DFT results

Within evGW0, SrBa2Te3 [Immm] is found to have a calculated E_gap of 3.3 eV.
Ag8Ba [Imm2] was studied in r²SCAN, where its calculated E_gap equals 0.0 eV.
alpha-krypton difluoride was studied in HSE06, where its calculated E_gap equals 4.9 eV.
Within DD-r2SCANH with spin-orbit coupling, Zn3NF3 [Pm-3m] is found to have a calculated E_gap of 4.1 eV.
In experiments on BeS (F-43m), the band gap is 5.5 eV. Within HSE06, beryllium sulphide [Cmc21] is found to have a calculated E_gap of 4.3 eV.
Within r2SCAN+U, copper(II) oxide [C2/c] is found to have a calculated E_gap of 1.4 eV.
PbTa2O6 [P4/mmm] was studied in G0W0 with spin-orbit coupling, where its calculated E_gap equals 3.7 eV.
Within PBE0, Hf5Zn5Lu2F36 [P-1] is found to have a calculated E_gap of 8.2 eV.
Nb7TaGa8Ba16O48 [I4mm] was studied in HSE06, where its calculated E_gap equals 4.1 eV.
Within G0W0 with spin-orbit coupling, ordered CdTe0.25S0.75 [P3m1] is found to have a calculated E_gap of 0.8 eV.
Experiment gives In0.25Ga0.75N (alloy, wurtzite, P63mc) a band gap of 2.71 eV (film, spectroscopic ellipsometry). Within DD-r2SCANH with spin-orbit coupling, ordered In0.25Ga0.75N [Cm] is found to have a calculated E_gap of 2.5 eV.
Within r²SCAN, Hf5ON4 [I4/m] is found to have a calculated E_gap of 0.0 eV.
Within DD-r2SCANH with spin-orbit coupling, W2Pb3O9 [R-3m] is found to have a calculated E_gap of 3.9 eV.
vanadium oxysulfate [C2] was studied in r2SCAN+U, where its calculated E_gap equals 1.9 eV.
Within an optimally tuned hybrid, BeLiP [R3m] is found to have a calculated E_gap of 2.0 eV.
Lu4Ti3O12 [P1] was studied in r²SCAN, where its calculated E_gap equals 3.2 eV.
Within HSE06, HgAl2Te4 [I-4] is found to have a calculated E_gap of 2.0 eV.
Al2TiO5 [P-1] was studied in r²SCAN, where its calculated E_gap equals 3.5 eV.
Ag3CuMg4Sb4 [I-42m] was studied in HSE06, where its calculated E_gap equals 0.0 eV.
Within r2SCAN+D4, Ag4Li2Te3 [P-3m1] is found to have a calculated E_gap of 0.6 eV.
Sc3LiAs2TeS [P21/m] was studied in HSE06, where its calculated E_gap equals 0.0 eV.
CuTlCs2GeTe4 [P212121] was studied in HSE06, where its calculated E_gap equals 1.2 eV.
cubic boron antimonide was studied in HSEsol, where its calculated E_gap equals 1.2 eV.
Within PBE0, Ba3LaB3O9 [R-3] is found to have a calculated E_gap of 6.8 eV.
Within r²SCAN, SrMg2P2O8 [P-3] is found to have a calculated E_gap of 5.5 eV.
Within HSE06, Al3CdCuSb2Te3 [Imm2] is found to have a calculated E_gap of 1.0 eV.
Within HSE06, MgSrPF [P4/nmm] is found to have a calculated E_gap of 2.5 eV.
K3AgAl4O8 [P21] was studied in HSE06, where its calculated E_gap equals 3.9 eV.
AuLi2PO4 [Pmn21] was studied in HSE06, where its calculated E_gap equals 3.7 eV.
In the lab, WTe2 (1T' monolayer, Pmn21) shows a band gap of 0.06 eV (monolayer, film, ARPES). Within r²SCAN, WTe2 [Pnma] is found to have a calculated E_gap of 0.0 eV.
When S (orthorhombic, Fddd) is measured, the band gap is 2.6 eV. γ-sulphur [P2/c] was studied in HSE06+D3, where its calculated E_gap equals 3.2 eV.
Within r2SCANh, BaCdO4 [P21/c] is found to have a calculated E_gap of 3.0 eV.